{"formula": "L12 Mn3Ge", "sg": "Pm-3m", "expt.": "Mn3Ge (D0_22, I4/mmm): saturation moment per atom = 0.23 μB (298 K, composition Mn3.4Ge)", "xc": "PBEsol+SOC", "net magnetic moment μ [μ_B/atom]": 1.8}
{"formula": "La2NiVO6", "sg": "R-3", "xc": "HSE06 hybrid DFT", "net magnetic moment μ [μ_B/atom]": 0.1}
{"formula": "CrHfCN", "sg": "I-4m2", "xc": "AM05", "net magnetic moment μ [μ_B/atom]": 0.6}
{"formula": "CrMg6", "sg": "Fm-3m", "xc": "DFT-LDA", "remark": "not the ground state", "net magnetic moment μ [μ_B/atom]": 0.5}
{"formula": "Fe2CoB2", "sg": "P4/mbm", "xc": "PBEsol+SOC", "net magnetic moment μ [μ_B/atom]": 0.8}
{"formula": "CoNi2Ga", "sg": "P4/mmm", "xc": "r2SCAN+SOC", "net magnetic moment μ [μ_B/atom]": 0.5}
{"formula": "TiCo4Pt", "sg": "F-43m", "case": "(111) in-plane biaxial strain of -1.5%, no out-of-plane cell relaxation", "xc": "r2SCAN+rVV10", "remark": "doubtful", "net magnetic moment μ [μ_B/atom]": 1.1}
{"formula": "UAsTe", "sg": "P4/nmm", "case": "(001) plane strained biaxially by +1.5%", "expt.": "unstrained UAsTe (I4/mmm): saturation moment per atom = 0.43 μB (magnetization)", "xc": "DFT (PBEsol)", "net magnetic moment μ [μ_B/atom]": 0.7}
{"formula": "CrN", "sg": "I4/mmm", "case": "+2% biaxial strain in the (110) plane, other dimensions held", "xc": "DFT (PBEsol)", "net magnetic moment μ [μ_B/atom]": 0.0}
{"formula": "ScTiCoZn", "sg": "P4mm", "xc": "DFT (PBEsol)", "net magnetic moment μ [μ_B/atom]": 0.1}
{"formula": "MnNi2Sb", "sg": "P4/mmm", "expt.": "MnNi2Sb (Fm-3m): saturation moment per atom = 0.925 μB (low-temperature magnetization)", "xc": "DFT (PBEsol)", "remark": "doubtful: it relaxed to a cell whose proportions differ from the given one's by over 8%", "net magnetic moment μ [μ_B/atom]": 0.0}
{"formula": "Ti3Co3RuAl", "sg": "C2221", "case": "+4.5% shear strain between [100] and [010]", "xc": "r2SCAN meta-GGA", "net magnetic moment μ [μ_B/atom]": 0.3}